DFT results

1. α-cristobalite SiO2 in P41212, (001) surface, 5.3 Å film: HSE06@PBE calculated minimum direct band gap 5.309 eV [experiment: bulk SiO2 (P42/mnm): optical gap 8.75 eV (single crystal, 290 K, optical absorption threshold)]
2. InGaNSb in Cm, free-standing 2D crystal, thickness of 2 layers: r²SCAN+rVV10+SOC density of states N(E) averaged over approximately EF ± 0.2 eV 0.223 states/eV per atom
3. 4H-Ge in P63/mmc, neutral Ge vacancy (site 2 of 2), under -3% of biaxial strain in the (0001) plane, 32-atom cell: GGA-PBEsol calculated E_LUMO − E_HOMO 0.000 eV
4. HgZnSSe in Pmm2, I substituting for Se, 1 in 8: WC (remark: doubtful: it includes the strain energy of another functional's geometry) substitution energy 0.57 eV
5. BaSrTiSnO6 in F-43m: r2SCAN meta-GGA (remark: doubtful) hole effective mass (harmonic mean over directions) 1.098 mₑ
6. AgBiAsI in P3m1: GGA-PBE mean atomic volume 29.8 Å^3/atom
7. NbRu2Ti(110) surface in Fm-3m, 8.7 Å thin film: r2SCAN meta-GGA work function 4.53 eV
8. MgZn2O3 in P3m1, F substitutional on O (next to 3 Mg and 1 Zn), 1 of 12 replaced: r2SCAN meta-GGA substitution energy 0.62 eV